Calculated properties

* Pb2HfZrO6 (P4/mmm), on the lattice of Pb2HfTiO6: DFT-PBEsol direction-averaged hole mass m_h (harmonic mean) 0.409 m_0
* orthorhombic Ba₂In₂O₅, [100] axis strained uniaxially by -0.75%: DFT-PBEsol longest O–neighbour distance in the first coordination sphere 2.154 Å, mean lateral strain ε_lat 0.295 %
* ordered Si₀.₅Ge₀.₅ (Cm, monoclinic), [001], [010] shear strain component = +1.5%: HSE06@PBE calculated band gap E_g 1.00 eV; vs measured: Si0.5Ge0.5 (alloy, amorphous): optical gap = 1.43 eV (film, hydrogenated a-Si,Ge:H, about 50 at.% Ge, magnetron sputtered, Tauc plot)
* HfPtS₄ (P2/m, monoclinic), (001)-plane biaxial strain: +0.8%: PBE+D3(BJ) cell volume per atom 20.1 Å^3/atom
* BaO₆Sn₃Sr₂ (C2, monoclinic), under biaxial strain of -3.6% in the (001) plane, other dimensions fixed: HSE03 calculated direct band gap 0.350 eV
* CdZnS2 (P3m1), on the lattice of CdZnSe2: PET-OMAD-S (machine-learned potential) (remark: without LO-TO splitting) top zone-centre optical mode 264 cm^-1
* Re₂TaTi (Pmmm, orthorhombic): DFT (LDA) cell volume per atom 15.0 Å^3/atom
* InN₆Sc₂Y₃ (P2/m, monoclinic), [100] axis strained uniaxially by -0.75%: DFT-PBEsol direction-averaged hole mass m_h (harmonic mean) 0.453 m_0, E(ε) − E(0) 0.706 meV atom⁻¹, σ (uniaxial, tension positive) -2.196 GPa
* AgCo (Pmm2, orthorhombic), at the lattice parameters of CoCu: DFT-PBEsol DOS within ~0.2 eV of E_F 0.993 states/eV per atom, spin polarization P close to the Fermi level -71.85 %, maximum atom-resolved spin moment 1.421 μB
* GeO₆Si₂ (C222, orthorhombic), (001)-plane biaxial strain: -2.25%: SevenNet-0 (machine-learned potential) cell volume per atom 14.6 Å^3/atom
* SeS2 (C2), -1% biaxial strain in the (010) plane: PET-MAD-S 1.6+D3(BJ) (machine-learned potential) (remark: doubtful: it relaxed to a cell whose proportions differ from the given one's by over 8%) E(ε) − E(0) 0.593 meV atom⁻¹, average in-plane stress (σ_xx + σ_yy)/2 (tensile > 0) -0.410 GPa
* AsLi₃ (P6₃/mmc, hexagonal): HSE06@PBE calculated band gap E_g 1.25 eV
* L12 InPt₃, (111)-plane biaxial strain: -1.6%: DFT-PBE D(E_F) 0.823 states/eV per atom, Fermi velocity averaged over the Fermi surface 3.791 10⁵ m/s, E(ε) − E(0) 9.365 meV atom⁻¹, average in-plane stress (σ_xx + σ_yy)/2 (tensile > 0) -5.823 GPa
* A15 SnZr₃: DFT-PBEsol a-axis length 5.570 Å, crystallographic density D_x 7.542 g/cm3, average nearest-neighbor distance 2.867 Å; vs measured: a = 5.63 Å (diffraction)
* CrGa₄ (C2/m, monoclinic): DFT (LDA) (remark: doubtful: it includes the strain energy of another functional's geometry) heat of formation 0.12 eV per atom
* La₅Pb₃ (P6₃/mcm, hexagonal), under biaxial strain of +2.4% in the (0001) plane, other dimensions fixed: DFT-r2SCAN DOS within ~0.4 eV of E_F 0.939 states/eV per atom, E(ε) − E(0) 15.82 meV atom⁻¹, average in-plane stress (σ_xx + σ_yy)/2 (tensile > 0) 2.833 GPa
* CoCuNb₂ (P4/mmm, tetragonal), [110] axis strained uniaxially by -3%: DFT-PBE calculated band gap E_g 0.00 eV
* ordered AlP₀.₅As₀.₅ (R3m, rhombohedral): PBE+D3(BJ) (remark: doubtful: it includes the strain energy of another functional's geometry) total energy with respect to the Cm structure 1.29 meV atom⁻¹
* AsBInSb (R3m, rhombohedral): r2SCAN+D3(BJ) heat of formation 0.13 eV per atom
* AlBi₄CaMn₂ (Pmm2, orthorhombic): DFT (LDA) net spin moment 0.00 μB per atom
* Cr₂MnO₄ (I4₁md, tetragonal), under biaxial strain of +3% in the (100) plane, other dimensions fixed: DFT-PBEsol (remark: doubtful) E(ε) − E(0) 21.34 meV atom⁻¹
* PbMnCl6 (Pmma): DFT (LDA) net spin moment 0.48 μB per atom
* InN₄Sc₂Y (I-4m2, tetragonal): DFT-PBE calculated band gap E_g 0.74 eV
* Pt3TeS2Se3, sheet, -1% biaxial strain in its plane: DFT-PBEsol E(ε) − E(0) 2.478 meV atom⁻¹, avg. in-plane σ_2D (tension > 0) -0.991 N/m